{"formula": "Sn3GeO4", "sg": "Cm", "xc": "rev-vdW-DF2", "volume [Å³ per atom]": 17.2}
{"formula": "NaLiSO4", "sg": "P6_3", "xc": "PBEsol+D3", "volume [Å³ per atom]": 12.5, "expt.": "NaLiSO4 (P31c): volume = 11.83 Å³/atom (296 K, diffraction)"}
{"formula": "Sn5Si3", "sg": "P3m1", "case": "+1.5% (0001) biaxial strain", "xc": "PW91", "volume [Å³ per atom]": 31.1}
{"formula": "HfZr2VN4", "sg": "Pmm2", "case": "-1.2% [010] uniaxial strain", "xc": "PET-OMat-S (machine-learned potential)", "volume [Å³ per atom]": 11.3}
{"formula": "AgIn", "sg": "P-3m1", "case": "+1% (0001) biaxial strain", "xc": "AM05", "volume [Å³ per atom]": 20.9}
{"formula": "Pb2GaNbO6", "sg": "P4/mmm", "xc": "SevenNet-l3i5 (machine-learned potential)", "volume [Å³ per atom]": 13.2}
{"formula": "Ti2NbVN4", "sg": "Pmmm", "case": "-2% (001) biaxial strain", "xc": "PET-OMAD-S (machine-learned potential)", "volume [Å³ per atom]": 9.2}
{"formula": "CaZrCo4Si4", "sg": "C2/m", "xc": "GGA-PBEsol", "volume [Å³ per atom]": 13.7}
{"formula": "In2PAs", "sg": "P-4m2", "xc": "GGA-PBEsol", "volume [Å³ per atom]": 26.8}
{"formula": "WMoSe4", "sg": "Pm", "xc": "LDA", "volume [Å³ per atom]": 20.2}
{"formula": "AlGaN2", "sg": "P4/mmm", "case": "+0.5% [110] uniaxial strain", "xc": "r²SCAN", "volume [Å³ per atom]": 8.9}
{"formula": "TaNbMo2", "sg": "Pmmm", "xc": "LDA", "volume [Å³ per atom]": 16.0}
{"formula": "GeSnO4", "sg": "P321", "xc": "MACE-MPA-0 (machine-learned potential)", "volume [Å³ per atom]": 21.2}
{"formula": "La2Hf2O5Se2", "sg": "I4/mmm", "case": "at 4 GPa", "xc": "PET-OMAD-S (machine-learned potential)", "volume [Å³ per atom]": 17.6}
{"formula": "MgAg2Cd", "sg": "Fm-3m", "xc": "vdW-DF-cx", "volume [Å³ per atom]": 18.0, "expt.": "volume = 18.29 Å³/atom (diffraction)"}
{"formula": "AlB3N4", "sg": "Pm", "xc": "GFN1-xTB (tight binding)", "volume [Å³ per atom]": 8.0}
{"formula": "TiHf", "sg": "P4/mmm", "xc": "GGA-PBEsol", "volume [Å³ per atom]": 19.2}
{"formula": "In4Ga2Sb3As3", "sg": "P-4m2", "case": "+1% [110] uniaxial strain", "xc": "GGA-PBE", "volume [Å³ per atom]": 31.0}
{"formula": "ZrN", "sg": "P6_3/mmc", "xc": "r²SCAN", "volume [Å³ per atom]": 12.1, "expt.": "ZrN (Fm-3m): volume = 11.99 Å³/atom (diffraction)"}
{"formula": "SrAl2PbO6", "sg": "R32", "xc": "GGA-PBEsol", "volume [Å³ per atom]": 10.7}
{"formula": "Ni3Fe", "sg": "Pmmn", "xc": "EAM (force field)", "volume [Å³ per atom]": 10.5, "expt.": "Ni3Fe (Pm-3m): volume = 11.14 Å³/atom (diffraction)"}
{"formula": "Sn4Se5S3", "sg": "Cm", "case": "-1% [100] uniaxial strain", "xc": "PET-OMat-S+D3(BJ) (machine-learned potential)", "volume [Å³ per atom]": 24.9}
{"formula": "Ta4NbN5", "sg": "P-6m2", "xc": "PET-OMat-S (machine-learned potential)", "volume [Å³ per atom]": 11.0}
{"formula": "CoNi4Si10", "sg": "R-3m", "case": "+1.2% biaxial strain in the (0001) plane", "xc": "PET-OMat-S (machine-learned potential)", "volume [Å³ per atom]": 13.3}